Simulation summary

1. Ba3Sr (No. 187), Lu_Ba (next to 12 Ba), 1 out of 27: r²SCAN cell parameter a 4.411 Å, c lattice constant 14.59 Å, mean dopant-site bond length (CN = 12) 4.300 Å, per-atom volume change ΔV/V0 -2.925 %
2. chalcopyrite ZnGeP2 (I-42d), Bi substituting for Zn, 1 in 10: r²SCAN cell parameter a 5.510 Å, c lattice constant 10.79 Å, mean dopant-site bond length (CN = 4) 2.739 Å, per-atom volume change ΔV/V0 2.948 %
3. Mg3ZnAl3 (No. 176): r²SCAN cell parameter a 7.899 Å, c lattice constant 4.688 Å
4. 2H-TaS2 (No. 194), Zr_Ta, 1 out of 8: r2SCAN+D3(BJ) cell parameter a 3.350 Å, c lattice constant 12.11 Å, mean dopant-site bond length (CN = 6) 2.538 Å, per-atom volume change ΔV/V0 1.912 %
5. CoPt7Ni6 (C2/m), Cu substituting for Pt (site 1 of 4), 1 in 21: r²SCAN cell parameter a 8.159 Å, length of lattice vector b 3.816 Å, c lattice constant 11.99 Å, mean dopant-site bond length (CN = 12) 2.620 Å, per-atom volume change ΔV/V0 -0.479 %
6. Ba3Ta2O7 (No. 139), Nb_Ta, 1 out of 4: r²SCAN cell parameter a 4.087 Å, c lattice constant 21.67 Å, mean dopant-site bond length (CN = 6) 2.080 Å, per-atom volume change ΔV/V0 0.283 %
7. Zn2AlNO2 (No. 36), Cu_Zn, 1 out of 12: r²SCAN cell parameter a 9.445 Å, length of lattice vector b 5.533 Å, c lattice constant 5.173 Å, mean dopant-site bond length (CN = 4) 2.019 Å, per-atom volume change ΔV/V0 -0.062 %
8. La2Cu2P3 (No. 2), C_P (8-fold site), 1 out of 12: r²SCAN cell parameter a 4.045 Å, length of lattice vector b 7.918 Å, c lattice constant 9.303 Å, mean dopant-site bond length (CN = 2) 2.025 Å, per-atom volume change ΔV/V0 -1.556 %
9. In6Se3S5 (No. 160), Al_In (next to 4 S), 1 out of 12: r²SCAN cell parameter a 7.891 Å, c lattice constant 19.60 Å, mean dopant-site bond length (CN = 4) 2.326 Å, per-atom volume change ΔV/V0 -1.261 %
10. Ir5Sn7 (I4mm), Bi substituting for Sn (site 1 of 3), 1 in 21: r²SCAN cell parameter a 8.590 Å, c lattice constant 6.524 Å, mean dopant-site bond length (CN = 5) 2.766 Å, per-atom volume change ΔV/V0 0.625 %
11. PtSi3P2 (No. 1): r²SCAN cell parameter a 8.398 Å, length of lattice vector b 9.198 Å, c lattice constant 9.583 Å
12. Sr2Fe2OSe2F2 (No. 139): r²SCAN cell parameter a 4.073 Å, c lattice constant 18.72 Å
13. GeSi8C (No. 160), Pb_Si (site 1 of 8), 1 out of 32: r²SCAN cell parameter a 3.754 Å, c lattice constant 46.24 Å, mean dopant-site bond length (CN = 4) 2.538 Å, per-atom volume change ΔV/V0 2.079 %
14. Cr3Rh5 (No. 38): r²SCAN (remark: doubtful) cell parameter a 4.312 Å, length of lattice vector b 5.496 Å, c lattice constant 9.250 Å, theoretical density 10.16 g/cc, average nearest-neighbor distance 2.634 Å, average distance between Cr and its 12 nearest neighbours 2.688 Å
15. MgSn2ZnO4 (No. 6): r2SCAN+D3(BJ) cell parameter a 4.094 Å, length of lattice vector b 4.028 Å, c lattice constant 6.917 Å
16. Co3Ni2Ag (No. 187): GGA-PBEsol cell parameter a 2.548 Å, c lattice constant 12.32 Å, theoretical density 9.641 g/cc, average nearest-neighbor distance 2.443 Å, minimum atomic pair distance r_min 2.419 Å
17. B2 TiRu (No. 221), Cu_Ti, 1 out of 16: r²SCAN cell parameter a 3.058 Å, mean dopant-site bond length (CN = 8) 2.693 Å, per-atom volume change ΔV/V0 -0.830 %
18. Mg2ZnSSe2 (Cmc21), Cu substituting for Zn, 1 in 8: HSE06 cell parameter a 12.28 Å, length of lattice vector b 7.105 Å, c lattice constant 6.602 Å, mean dopant-site bond length (CN = 4) 2.389 Å, per-atom volume change ΔV/V0 -0.173 %
19. BSF (No. 11), Se_S, 1 out of 16: r2SCAN+D3(BJ) cell parameter a 4.959 Å, length of lattice vector b 3.080 Å, c lattice constant 6.016 Å, mean dopant-site bond length (CN = 3) 2.107 Å, per-atom volume change ΔV/V0 1.060 %
20. V3Mo5N8 (P-6m2): r²SCAN cell parameter a 2.814 Å, c lattice constant 22.11 Å
21. Np (Pnma): r²SCAN cell parameter a 6.584 Å, length of lattice vector b 4.631 Å, c lattice constant 4.768 Å, theoretical density 21.66 g/cc, average nearest-neighbor distance 2.448 Å, minimum atomic pair distance r_min 2.448 Å [expt.: a = 6.663, b = 4.723, c = 4.887 Å (diffraction, on the paper's own axes), density = 20.45 g/cm³ (α (A24), X-ray)]
22. Ag2CdSiSe4 (I-42m): r²SCAN cell parameter a 5.840 Å, c lattice constant 12.07 Å
23. hexagonal WSi2, Zr_W, Zr doping level: 11.1%: r²SCAN cell parameter a 4.651 Å, c lattice constant 6.566 Å, mean dopant-site bond length (CN = 10) 2.674 Å, per-atom volume change ΔV/V0 2.200 %
24. Se2S (No. 4), As_Se (site 2 of 2), 1 out of 24: r2SCAN+D3(BJ) cell parameter a 4.146 Å, length of lattice vector b 8.242 Å, c lattice constant 4.757 Å, mean dopant-site bond length (CN = 2) 2.340 Å, per-atom volume change ΔV/V0 0.301 %
25. Mg3PtPd, (001)-oriented film, t_film ≈ 9 Å, surface ∥ parent {110}_tet: GGA-PBEsol cell parameter a 4.563 Å, length of lattice vector b 15.89 Å, average nearest-neighbor distance 2.645 Å, thickness excluding van der Waals radii 7.190 Å
26. Zr3SiO (No. 63), Pb_Zr (site 2 of 2), Pb doping level: 16.7%: r²SCAN cell parameter a 3.677 Å, length of lattice vector b 11.09 Å, c lattice constant 8.483 Å, mean dopant-site bond length (CN = 2) 2.920 Å, per-atom volume change ΔV/V0 4.791 %
27. V7Ge (Pm-3), Al substituting for Ge, 1 in 4: r²SCAN cell parameter a 4.745 Å, mean dopant-site bond length (CN = 12) 2.678 Å, per-atom volume change ΔV/V0 0.333 %
28. rhombohedral KNbO3, Eu_K, 1 out of 9: GGA-PBEsol cell parameter a 5.639 Å, c lattice constant 6.905 Å, mean dopant-site bond length (CN = 12) 2.747 Å, per-atom volume change ΔV/V0 -1.282 %
29. Ca2RhPt3Si4 (No. 21), Zn_Si (site 3 of 3), 1 out of 12: r²SCAN cell parameter a 5.827 Å, length of lattice vector b 5.834 Å, c lattice constant 10.12 Å, mean dopant-site bond length (CN = 5) 2.560 Å, per-atom volume change ΔV/V0 0.908 %
30. Pd8Si2S (No. 2): r²SCAN cell parameter a 3.939 Å, length of lattice vector b 5.833 Å, c lattice constant 7.594 Å
31. ZrIn2Al (I4/mmm): r²SCAN cell parameter a 4.139 Å, c lattice constant 9.634 Å
32. Nb2Se3, Ta_Nb (site 1 of 2) in a sheet, 1 out of 14: r²SCAN cell parameter a 3.452 Å, areal strain based on area per atom -0.064 %